Q: What does PET-OMat-S (machine-learned potential) give for La2Ni2SnSiN2 (space group P4mm, no. 99)?
A: The compression modulus is 116 GPa.

Q: What does PET-OMat-S (machine-learned potential) give for Ti3CrTe6 (space group R-3)?
A: The compression modulus is 35 GPa.

Task: estimate the PET-MAD-S 1.6 (machine-learned potential) result for BaAlTe2F (space group P4/mmm, no. 123).
Answer: compression modulus 52 GPa

Q: What does PET-MAD-S 1.6 (machine-learned potential) give for IrCuHgGa (space group I-4m2, no. 119) (remark: doubtful: it relaxed to a cell whose proportions differ from the given one's by over 8%)?
A: The compression modulus is 157 GPa.

Q: What does hybrid DFT (HSE06) give for FeCoNi4Zn2C2 (space group I4/mmm, no. 139)?
A: The compression modulus is 225 GPa.

Task: estimate the DFT (r2SCAN) result for InAl5PSb5 (space group P3m1).
Answer: compression modulus 57 GPa

Task: estimate the MACE-MPA-0 (machine-learned potential) result for Cu5Al7 (space group Amm2).
Answer: compression modulus 102 GPa

Task: estimate the DFT (r2SCAN) result for Sc4LiCu2Zn (space group R-3m, no. 166).
Answer: compression modulus 74 GPa

Q: What does PET-OMAD-S+D3(BJ) (machine-learned potential) give for Bi4SeSTe4 (space group Pm)?
A: The compression modulus is 43 GPa.

Task: estimate the DFT-PBEsol result for NpSe (neptunium monoselenide) (space group Fm-3m, no. 225).
Answer: compression modulus 90 GPa
Experiment gives it a bulk modulus of 60 GPa.

Task: estimate the PET-OMat-S (machine-learned potential) result for TaGe2 (space group P4/nmm).
Answer: compression modulus 141 GPa

Q: What does MACE-MPA-0 (machine-learned potential) give for TiCo2NiSi5 (space group P3m1)?
A: The compression modulus is 168 GPa.

Q: What does PET-OMat-S+D3(BJ) (machine-learned potential) give for Ga2TeSe (space group P63mc, no. 186)?
A: The compression modulus is 28 GPa.

Q: What does DFT-PBEsol give for Pd5Cu2Sb (space group I4/mmm, no. 139)?
A: The compression modulus is 183 GPa.

Task: estimate the DFT-PBEsol result for CaY2O4 (space group Fd-3m).
Answer: compression modulus 120 GPa

Q: What does DFT-PBEsol give for CsRbRhCl4Br2 (space group I-4m2)?
A: The compression modulus is 13 GPa.